Computed values

- Ga3Al2As3Sb2 (space group #119), under 6 GPa pressure: GGA-PBE change in volume -8.477 %
- Ga2AlP3 (space group #156): PBE0@PBE calculated smallest direct gap 3.289 eV
- GaHg (space group #198): PET-OMAD-S (machine-learned potential) formation energy 0.06 eV per atom
- CdGe2ZnO4 (space group #99), under 3 GPa pressure: DFT-LDA density of states within about 0.4 eV of the Fermi level 0.090 states/eV per atom
- hexagonal La2O3 (space group P-3m1), -2.4% biaxial strain in the (0001) plane: DFT-LDA calculated smallest direct gap 3.790 eV; vs measured: La2O3 (C-form, Ia-3): optical gap = 5.6 eV (film, onset of strong absorption, UV absorption edge)
- In2PAs (space group P-4m2): HSE06 hybrid DFT calculated band gap 0.42 eV
- Ca2TiSnO6 (space group #123): rigid-ion Morse (force field) (remark: without LO-TO splitting) highest zone-center phonon 836 cm⁻¹
- stishovite (silicon dioxide): GGA-PBE calculated band gap 5.49 eV; vs measured: optical gap = 8.75 eV (single crystal, 290 K, optical absorption threshold)
- W2MoO9 (space group #65), (100) in-plane biaxial strain of -1.5%: GGA-PBEsol energy relative to the unstrained cell 11.13 meV/atom, mean in-plane stress, positive in tension -7.871 GPa
- Ta2NbVC3 (space group #160), under 10 GPa pressure: GGA-PBEsol volume 11.2 Å³ per atom
- Ge3SiO8 (space group #65), (100) in-plane biaxial strain of +0.5%: AM05 hole mass (harmonic mean over directions) 1.357 m_e
- KAgH2O2 (space group #6): r2SCAN meta-GGA (remark: doubtful: it includes the strain energy of another functional's geometry) formation energy -0.96 eV per atom
- GaAl (space group #164), +3.6% biaxial strain parallel to (0001), zero out-of-plane strain: GGA-PBE mean distance to the nearest neighbour 2.923 Å, shortest distance from Al to its first shell of neighbours 2.879 Å, longest distance from Al to its first shell of neighbours 3.025 Å
- orthorhombic perovskite sodium magnesium fluoride, (001) in-plane biaxial strain of +0.75%: PBEsol+D3(BJ) calculated smallest direct gap 6.907 eV
- tungsten trisulphide (space group #74): PET-OMat-S (machine-learned potential) volume 20.0 Å³ per atom
- α-lithium metaaluminate (space group #166), uniaxial [0001] strain of -1%: RPBE volume 8.4 Å³ per atom; vs measured: unstrained LiAlO2 (P41212): volume = 10.43 Å³/atom (345 K, diffraction)
- TiSi3C3Sn (space group #156): GGA-PBEsol (remark: doubtful: it includes the strain energy of another functional's geometry) formation energy 0.05 eV per atom
- wurtzite AlN (space group P63mc), -2.4% biaxial strain in the (10-10) plane: MEAM (force field) energy relative to the unstrained cell 10.24 meV/atom, mean in-plane stress, positive in tension -6.389 GPa
- Pb5Ge3O8 (space group Cm), -3% biaxial strain in the (010) plane: r2SCAN meta-GGA calculated smallest direct gap 0.765 eV
- In2Ga2As3Sb (space group #8): SCAN (remark: doubtful: it includes the strain energy of another functional's geometry) formation energy -0.25 eV per atom
- rock salt strontium telluride, (001) in-plane biaxial strain of -0.8%: GGA-PBEsol density 5.025 g/cm³, mean distance to the nearest neighbour 3.277 Å, shortest distance from Te to its first shell of neighbours 3.277 Å, longest distance from Te to its first shell of neighbours 3.310 Å, strain normal to the (001) plane 0.201 %; vs measured: unstrained SrTe (rock-salt, Fm-3m): density = 4.83 g/cm³
- Zn2Cd2SeTe3 (space group #160): GGA-PBE lattice constant a 4.450 Å, lattice constant c 43.70 Å, density 5.434 g/cm³, mean distance to the nearest neighbour 2.655 Å, shortest distance from Cd to its first shell of neighbours 2.710 Å, longest distance from Cd to its first shell of neighbours 2.864 Å
- In2NP (space group #156), (10-10) in-plane biaxial strain of -0.8%: GGA-PBEsol density of states within about 0.2 eV of the Fermi level 0.121 states/eV per atom, energy relative to the unstrained cell 1.122 meV/atom, mean in-plane stress, positive in tension -1.085 GPa
- Ga3N2P (space group P63mc): GGA-PBEsol density of states within about 0.4 eV of the Fermi level 0.067 states/eV per atom